Q: What does optB88-vdW give for a neutral O-site vacancy (V_O) (site 4 of 4) in triclinic HFeO2 (space group P1, #1) (simulation box of 32 atoms)?
A: The theoretical widest gap in the density of states around E_F is 0.508 eV and the theoretical electronic gap between occupied and empty levels is 0.508 eV.

Q: What does HSE06 give for CdZn2Se2Te (space group Cm)?
A: The theoretical widest gap in the density of states around E_F is 1.784 eV and the theoretical electronic gap between occupied and empty levels is 1.784 eV.

Task: estimate the HSE06 result for a neutral Ta-site vacancy (V_Ta) in orthorhombic LaTaN2O (space group Pmc21, #26) (simulation box of 40 atoms) (remark: doubtful: the moment doesn't fit the electron count, so bands are partly filled on this k-mesh).
Answer: theoretical widest gap in the density of states around E_F 0.522 eV, theoretical electronic gap between occupied and empty levels 0.000 eV, total magnetization of the cell 4 μ_B and maximum local spin moment 1.014 μ_B
Experiment gives undoped LaTaN2O (C2/m) a band gap of 1.99 eV (powder, diffuse reflectance).

Q: What does HSE06 give for a neutral Se vacancy (site 2 of 2) in Pb4Se3Te (space group Cmmm) (32-atom cell) (remark: doubtful: the k-points may have missed a band edge, or a crossing of bands)?
A: The theoretical widest gap in the density of states around E_F is 0.514 eV and the theoretical electronic gap between occupied and empty levels is 0.514 eV.